Simulation summary

compound & space group & case & functional & remark & result & observed \\
\hline
FeIn2S4 & Fd-3m & no spin & LDA & - & density of electronic states g(E) within roughly 0.4 eV on either side of the Fermi level 0.887 states/eV per atom & - \\
SnGe₂Se₂Te & P3m1 & - & r²SCAN & - & orientationally averaged effective hole mass (harmonic average) 0.112 m₀ & - \\
Pb₂ZrSnO₆ & P4/mmm & - & LDA & - & atomic volume 13.4 Å^3/atom & - \\
Rb₂PtI₆ & Fm-3m & -1.5% biaxial strain in the (001) plane & PET-MAD-S 1.6+D3(BJ) (machine-learned potential) & - & atomic volume 38.0 Å^3/atom & unstrained Rb2PtI6 (Fm-3m): volume = 39.20 Å³/atom (diffraction) \\
Al₂PdAu & Fm-3m & - & r²SCAN+rVV10 & - & single-crystal elastic constant C44 76.19 GPa; Voigt-Reuss-Hill Poisson ratio ν_VRH 0.382 & - \\
2H-CuInO2 & P63/mmc & - & PET-MAD-S 1.6+D3(BJ) (machine-learned potential) & - & atomic volume 13.5 Å^3/atom & CuInO2 (R-3m): volume = 13.60 Å³/atom (diffraction) \\
ordered ZnS₀.₅Te₀.₅ & P3m1 & P3m1 order with 12% unlike pairs & PET-MAD-S 1.6 (machine-learned potential) & - & atomic volume 23.9 Å^3/atom & - \\
RuGe₂ & Cmce & +2% biaxial strain in the (001) plane, other dimensions held & BLYP & - & density of electronic states g(E) within roughly 0.4 eV on either side of the Fermi level 0.732 states/eV per atom; energy relative to the unstrained structure 10.17 meV per atom; avg. in-plane stress (+ = tension) 4.261 GPa & - \\
ordered Hf₀.₅Ti₀.₅VO₄ & Cm & - & PET-OMat-S (machine-learned potential) & - & minimum optical phonon frequency ω_min at the Γ point (imaginary modes negative) -94.52 cm-1 & - \\
Al2SeS & - & sheet & revPBE+D3(BJ) & doubtful & ionisation energy 6.02 eV & - \\
PdCoGe2 & Pmn21 & - & MACE-MPA-0 (machine-learned potential) & - & E_f -0.29 eV per atom & - \\
Cd₃GaN & Pm-3m & - & PET-OMat-S (machine-learned potential) & without LO-TO splitting & ω_max(Γ) 325 cm-1 & - \\